Computed values

Mn2FeCo (space group Immm, no. 71), +2.4% biaxial strain in the (001) plane by revPBE -> density of states within about 0.2 eV of the Fermi level 1.255 states/eV per atom, mean Fermi velocity 2.386 10⁵ m/s, spin polarisation near the Fermi level 41.35 %, largest spin moment on one atom 2.181 μB
ordered Zr0.5Ti0.5N (space group R-3m, no. 166) by PBE -> density of states within about 0.2 eV of the Fermi level 0.406 states/eV per atom, mean Fermi velocity 6.599 10⁵ m/s
SeMoO6 (space group P4/mmm, no. 123), at 2.5 GPa by PBEsol -> density of states within about 0.2 eV of the Fermi level 0.440 states/eV per atom
AlCo6InN2 (space group P4/mmm), on the lattice of ScCo6InN2 by PBE -> density of states within about 0.2 eV of the Fermi level 0.656 states/eV per atom, spin polarisation near the Fermi level -26.81 %, largest spin moment on one atom 0.899 μB
VS2, nanosheet by PBEsol (remark: doubtful: a missing or small moment may come from starting with too little spin, or none) -> density of states within about 0.2 eV of the Fermi level 0.777 states/eV per atom
Zn3Pt3Si2 (space group Pmmm), at 4 GPa by PBEsol -> density of states within about 0.2 eV of the Fermi level 0.289 states/eV per atom
BeSiN2 (space group P-6m2, no. 187) by WC -> density of states within about 0.2 eV of the Fermi level 0.111 states/eV per atom
Ba2BiTaO6 (space group P4/mmm, no. 123) by revPBE -> density of states within about 0.2 eV of the Fermi level 0.092 states/eV per atom
orthorhombic RuB2 by r²SCAN -> density of states within about 0.2 eV of the Fermi level 0.193 states/eV per atom
PdAg5Sn2 (space group Pmm2, no. 25) by PBE -> density of states within about 0.2 eV of the Fermi level 0.295 states/eV per atom
W3MoC4 (space group Amm2) by RPBE -> density of states within about 0.2 eV of the Fermi level 0.171 states/eV per atom
ordered Ta0.4Nb0.6As (space group C2/m, no. 12) by PBEsol -> density of states within about 0.2 eV of the Fermi level 0.602 states/eV per atom
TaTiCN (space group P4/mmm), +1.8% shear strain between [001] and [100] by PBEsol -> density of states within about 0.2 eV of the Fermi level 0.348 states/eV per atom, mean Fermi velocity 7.916 10⁵ m/s
CuSn3O4 (space group P4mm, no. 99), +4.5% biaxial strain in the (100) plane, other dimensions held by rev-vdW-DF2 -> density of states within about 0.2 eV of the Fermi level 0.246 states/eV per atom, mean in-plane stress, positive in tension 3.257 GPa
ZnAl (space group Cm, no. 8) by LDA -> density of states within about 0.2 eV of the Fermi level 0.324 states/eV per atom
RuRh (space group C2, no. 5), +0.5% biaxial strain in the (010) plane by r²SCAN -> density of states within about 0.2 eV of the Fermi level 0.942 states/eV per atom, energy relative to the unstrained cell 1.206 meV/atom, mean in-plane stress, positive in tension 3.073 GPa
Sn3SiC2 (space group P3m1), +1.2% biaxial strain in the (0001) plane by r²SCAN -> density of states within about 0.2 eV of the Fermi level 0.276 states/eV per atom
Au3PTe4 (space group I-42m, no. 121), on the lattice of Cu3PTe4 by PBEsol -> density of states within about 0.2 eV of the Fermi level 0.188 states/eV per atom
WNi (space group P4/mmm, no. 123), -3.6% biaxial strain in the (001) plane, other dimensions held by PBEsol -> density of states within about 0.2 eV of the Fermi level 0.941 states/eV per atom, mean Fermi velocity 4.164 10⁵ m/s, energy relative to the unstrained cell 76.38 meV/atom, mean in-plane stress, positive in tension -28.18 GPa
FeO (space group P4_2/mmc, no. 131), on the lattice of CuO by r²SCAN -> density of states within about 0.2 eV of the Fermi level 0.340 states/eV per atom, mean Fermi velocity 2.472 10⁵ m/s, spin polarisation near the Fermi level -89.66 %, largest spin moment on one atom 3.680 μB [measured: FeO (Fm-3m): ordered moment = 4.03 μB (for Fe, for the composition Fe₀.₉₉O, at 8 K, by neutron diffraction, on a powder)]
CoPd (space group P-6m2) by r²SCAN -> density of states within about 0.2 eV of the Fermi level 0.950 states/eV per atom, mean Fermi velocity 3.600 10⁵ m/s, spin polarisation near the Fermi level -72.88 %, largest spin moment on one atom 2.170 μB [measured: CoPd (alloy, Fm-3m): ordered moment = 2 μB (for Co, neutron diffuse scattering)]
Sn (space group Ia-3) by LDA -> density of states within about 0.2 eV of the Fermi level 0.364 states/eV per atom
TaCrSiC (space group P-3m1, no. 164), at 15 GPa by LAK -> density of states within about 0.2 eV of the Fermi level 0.617 states/eV per atom
rock salt TiN (space group Fm-3m, no. 225) by PW91 -> density of states within about 0.2 eV of the Fermi level 0.428 states/eV per atom, mean Fermi velocity 6.977 10⁵ m/s, shear modulus (Hill average) 188.1 GPa, Young's modulus (Hill average) 460.5 GPa, elastic constant C11 580.1 GPa, elastic constant C12 127.0 GPa [measured: shear modulus = 173 GPa (Brillouin scattering), Young's modulus = 440 GPa, C11 = 631 GPa (cubic), C12 = 165 GPa (cubic)]